[DFT (PBEsol)] In3Al3N2Sb4 (P3m1): mean density of states in a window of roughly ±0.4 eV centred on EF = 0.268 states/eV per atom
[rigid-ion Morse (force field)] Sr2ZrTiO6 (Fm-3m), [111] axis strained by +3%, remaining dimensions unchanged: energy relative to the unstrained structure = 10.46 meV/atom, uniaxial stress σ (positive in tension) = 8.287 GPa
[GW (G0W0@PBE)] CO2 (P6422): computed energy band gap = 9.5 eV
[PET-MAD-S 1.6 (machine-learned potential)] CdCu4S5 (R3m): bulk modulus = 81 GPa
[PET-MAD-S 1.6 (machine-learned potential)] AsP, sheet (remark: doubtful: it relaxed to a cell whose proportions differ from the given one's by over 8%): formation energy = 0.1 eV/atom
[r2SCAN meta-GGA] HfTiSi4 (Amm2): mean density of states in a window of roughly ±0.2 eV centred on EF = 0.210 states/eV per atom
[DFT (PBEsol)] CaMg2Bi2 (P-3m1): V/N = 29 Å^3/atom [observed: volume 29.76 Å³/atom (diffraction)]
[DFT (PBEsol)] InGaO3 (Cm), uniaxial strain ε = +1% along [001] (remark: doubtful): harmonic average of the effective mass of holes over crystal directions = 1.753 mₑ
[DFT (PBEsol)] K2HgO2 (I4/mmm): length of lattice vector a = 3.878 Å, cell parameter along the c axis = 13.86 Å, theoretical density = 4.952 g/cc, average distance from each atom to its closest neighbor = 2.225 Å, minimum distance from K to its nearest neighbors = 2.618 Å, maximum first-shell bond length around potassium = 2.769 Å [observed: a = 3.92, c = 13.974 Å (diffraction)]
[DFT (PBEsol)] B-Nb2O5 (C2/c) (remark: doubtful: it includes the strain energy of another functional's geometry): formation energy = -2.7 eV/atom [observed: Nb2O5 (phase not stated): formation enthalpy -1940 kJ/mol, or -2.87 eV/atom (298 K)]
[r2SCAN meta-GGA] ZrSSe, two-dimensional crystal, biaxial strain ε∥ = +1% (remark: doubtful): valence band maximum below the vacuum level = 6.2 eV
[PET-OMat-S (machine-learned potential)] CsYSn2O6 (P4/mmm): bulk modulus = 137 GPa
[DFT (PBEsol)] W2MoSi6 (C222), +0.5% (010) biaxial strain: computed energy band gap = 0.0 eV
[DFT (PBE)] La2AsF2Cl (P4mm) (remark: doubtful): harmonic average of the effective mass of holes over crystal directions = 0.336 mₑ
[DFT (PBE)] orthorhombic perovskite NaTaO3 (Pnma), uniaxial strain ε = -2% along [001]: V/N = 12 Å^3/atom [observed: unstrained NaTaO3 (Pnma): volume 12.54 Å³/atom (diffraction)]
[GFN1-xTB (tight binding)] wurtzite InAs (P63mc): V/N = 28 Å^3/atom [observed: InAs (F-43m): volume 27.79 Å³/atom (diffraction)]
[SevenNet-l3i5 (machine-learned potential)] PtPd2TiSi4 (Pm) (remark: doubtful: it relaxed to a cell whose proportions differ from the given one's by over 8%): bulk modulus = 130 GPa
[PBE+D3(BJ)] WMo3S8 (Imm2), -2.25% biaxial strain in the (010) plane, other dimensions held: average distance from each atom to its closest neighbor = 2.385 Å, minimum distance from W to its nearest neighbors = 2.386 Å, maximum first-shell bond length around tungsten = 2.390 Å
[DFT (PBE)] Fe2O3 (R-3c), uniaxial strain ε = +2% along [11-20]: mean lateral strain ε_lat = -0.830 %
[PBE+D3(BJ)] PbGeAs2 (R3m): theoretical density = 5.937 g/cc, average distance from each atom to its closest neighbor = 2.528 Å, length of lattice vector a = 3.982 Å, cell parameter along the c axis = 26.26 Å, mean distance between the germanium site and the 4 closest atoms = 2.507 Å
[DFT (PBEsol)] BaMoS4 (I41/a) (remark: without LO-TO splitting): highest-frequency Γ mode without LO–TO splitting = 492 cm^-1
[GW (G0W0@PBE)] YScInN3 (P3m1), uniaxial strain ε = -3% along [0001]: computed energy band gap = 2.0 eV
[SCAN] Sn2Si3CGe4 (Imm2), -1% biaxial strain in the (001) plane: mean density of states in a window of roughly ±0.2 eV centred on EF = 0.099 states/eV per atom
[MS2] WVC2 (P3m1), at the lattice parameters of WSiC2: mean density of states in a window of roughly ±0.4 eV centred on EF = 0.458 states/eV per atom
[DFT-LDA] Ti2SiGe (P-6m2), -1% biaxial strain in the (11-20) plane: V/N = 16 Å^3/atom
[r2SCAN meta-GGA] Al3P2As (P3m1): bulk modulus = 85 GPa
[DFT-LDA] Ag2Se (P212121), +0.75% (001) biaxial strain (remark: doubtful: it relaxed to a cell whose proportions differ from the given one's by over 8%): V/N = 19 Å^3/atom [observed: unstrained Ag2Se (P212121): volume 19.86 Å³/atom (290 K, diffraction)]
[optB88-vdW] YTaBr7Cl (P1), +2.4% (100) biaxial strain (remark: doubtful): CBM effective mass = 1.89 mₑ
[r2SCAN meta-GGA] Pt3CoNi8 (Pmmm): magnetization M = 0.8 μB per atom
[HSE06@PBE] LiHgAs3O6 (R3): computed lowest direct band-gap energy E_dir = 3.463 eV
[DFT (PBEsol)] Mn2ZrSnO6 (R3): magnetization M = 0.0 μB per atom
[HSE06 hybrid DFT] cubic perovskite LaScO3: computed lowest direct band-gap energy E_dir = 4.041 eV [observed: LaScO3 (Pnma): band gap 6.0 eV (onset of optical conductivity)]